{"compound": "Mn3Sn", "space_group": "Fm-3m", "method": "r2SCAN+rVV10", "remark": "not the ground state", "net magnetic moment μ [Bohr magnetons per atom]": 2.7}
{"compound": "coronene (C₂₄H₁₂)", "system": "at 2 GPa", "observed": "C24H12 (P21/c): optical gap = 2.8 eV (film, 100 nm, electron energy-loss spectroscopy)", "method": "M06-2X", "computed bandgap energy [eV]": 4.9}
{"compound": "BaGe₄O₉", "space_group": "P321, #150", "system": "-1.6% biaxial strain in the (11-20) plane", "method": "PBEsol", "remark": "doubtful: the cell isn't fully relaxed; without LO-TO splitting", "maximum zone-center phonon frequency (no LO-TO splitting) [1/cm]": 886}
{"compound": "In₅BN₅As", "space_group": "Cm, #8", "method": "r2SCAN", "remark": "doubtful: the cells may differ in a second way, such as a distortion that only some of them made, so their differences needn't come from the stated change", "mean atomic volume [Å^3/atom]": 17}
{"compound": "C₇H₅As", "space_group": "Pc, #7", "method": "HSE06+D3", "computed lowest direct bandgap [eV]": 3.737}
{"compound": "Rh₇Cd", "space_group": "Fm3̄m, #225", "method": "r2SCAN", "mean atomic volume [Å^3/atom]": 14}
{"compound": "CdMgTiSe₄", "space_group": "I4̄, #82", "method": "SG4", "formation enthalpy [eV/atom]": -0.8}
{"compound": "InAl3SbAs3", "space_group": "P3m1", "method": "HSE06", "remark": "doubtful: it includes the strain energy of another functional's geometry", "formation enthalpy [eV/atom]": -0.5}
{"compound": "TiMo₃Se₅Te₃", "space_group": "Cm, #8", "system": "+2.25% biaxial strain in the (100) plane", "method": "LDA", "computed bandgap energy [eV]": 0.0}
{"compound": "ordered PtS₁.₅Te₀.₅", "space_group": "P1̄, #2", "method": "rMS-RPBEl", "remark": "doubtful: it includes the strain energy of another functional's geometry", "relative energy vs. Pm ordering [meV atom⁻¹]": -13.76}
{"compound": "BiSeBr", "space_group": "P2₁/m, #11", "system": "on the lattice of BiSeI", "method": "MVS", "median of the optical transition energies [eV]": 5.100}
{"compound": "Ca₂IrInO₆", "space_group": "C2/m, #12", "method": "r2SCAN", "density of states within about 0.2 eV of the Fermi energy [states/eV per atom]": 0.409, "spin polarization ratio near the Fermi energy [%]": -99.86, "largest atomic spin magnetic moment [Bohr magnetons]": 1.164}
{"compound": "PI5", "space_group": "P4/nmm", "system": "at 2 GPa", "method": "r2SCAN+D3(BJ)", "relative volume change [%]": -10.96}
{"compound": "YNiCu", "space_group": "Pmma, #51", "system": "-1% biaxial strain in the (100) plane", "method": "HSE06", "computed bandgap energy [eV]": 0.0}
{"compound": "P₂Ir₂O₇", "space_group": "Fd3̄m, #227", "method": "MACE-MPA-0 (machine-learned potential)", "lowest optical-branch frequency at the BZ center (negative for an imaginary mode) [1/cm]": -417.5}
{"compound": "Ni₈In", "space_group": "I4/mmm, #139", "system": "spins alternating (001) planes", "method": "PBEsol", "density of states within about 0.4 eV of the Fermi energy [states/eV per atom]": 1.967, "largest atomic spin magnetic moment [Bohr magnetons]": 0.000, "energy with respect to the ferromagnetically initialized state [meV per Ni atom]": 11.88}
{"compound": "MgSnO₂", "space_group": "I4mm, #107", "method": "HSE06+D3(BJ)", "computed lowest direct bandgap [eV]": 3.175}
{"compound": "NbS₂", "system": "ultrathin sheet, +2% uniaxial strain in its plane, at right angles to a shortest lattice vector", "method": "r2SCAN", "mean nearest-neighbour (NN) spacing [angstrom]": 2.480, "vertical distance between the top and bottom atoms [angstrom]": 3.015, "smallest first-neighbour distance of sulfur [angstrom]": 2.480, "d_max from S to its first coordination shell [angstrom]": 2.490, "in-plane transverse strain [%]": -0.531}
{"compound": "VMn2", "space_group": "Fd-3m", "method": "LDA", "computed bandgap energy [eV]": 0.0}
{"compound": "TlHF₂", "space_group": "P6₃/mmc, #194", "method": "mBJ", "electron effective mass [m_e]": 0.81}
{"compound": "TeO₃", "space_group": "Ama2, #40", "method": "HSE06+D3", "computed lowest direct bandgap [eV]": 2.680, "direction-averaged hole mass mh (harmonic mean) [m_e]": 2.348}
{"compound": "CaScTl6", "space_group": "P4/mmm", "method": "PBEsol", "formation enthalpy [eV/atom]": -0.2}
{"compound": "Rh4Ni5", "space_group": "I4/mmm", "method": "r2SCAN", "computed bandgap energy [eV]": 0.0}
{"compound": "TaCu₆Al₅", "space_group": "Cmmm, #65", "method": "r2SCAN", "mean atomic volume [Å^3/atom]": 13}
{"compound": "Na₂Ta₂Se₃S", "space_group": "P3m1, #156", "system": "-1% biaxial strain in the (0001) plane", "method": "PBEsol", "mean atomic volume [Å^3/atom]": 19}
{"compound": "Sr2Pd3CuBi4", "space_group": "P-4m2", "method": "PBEsol", "formation enthalpy [eV/atom]": -0.5}
{"compound": "Ba2CoKN", "space_group": "P4/mmm", "method": "HSE06", "mean atomic volume [Å^3/atom]": 27}
{"compound": "Pb₃Cd₂S₅", "space_group": "I4/mmm, #139", "method": "PBEsol", "remark": "without LO-TO splitting", "maximum zone-center phonon frequency (no LO-TO splitting) [1/cm]": 296}
{"compound": "CuIn2Bi", "space_group": "R3m", "system": "at 1.5 GPa", "method": "r2SCAN", "density of states within about 0.2 eV of the Fermi energy [states/eV per atom]": 0.411, "average Fermi velocity [10⁵ m/s]": 9.504}
{"compound": "Zr₂Si", "space_group": "I4/mcm, #140", "system": "-2.4% uniaxial strain along [110]", "method": "vdW-DF-C09", "density of states within about 0.2 eV of the Fermi energy [states/eV per atom]": 0.575}
{"compound": "Zr₂Zn₃Al₃", "space_group": "Pmmm, #47", "system": "-0.75% biaxial strain in the (100) plane", "method": "PBEsol", "density of states within about 0.2 eV of the Fermi energy [states/eV per atom]": 0.296, "total energy per atom referenced to zero strain [meV atom⁻¹]": 1.469, "mean in-plane normal stress in the tension-positive convention [GPa]": -1.793}
{"compound": "AgHg₂GaS₂Se₂", "space_group": "Cm, #8", "method": "HSE06", "formation enthalpy [eV/atom]": -0.4}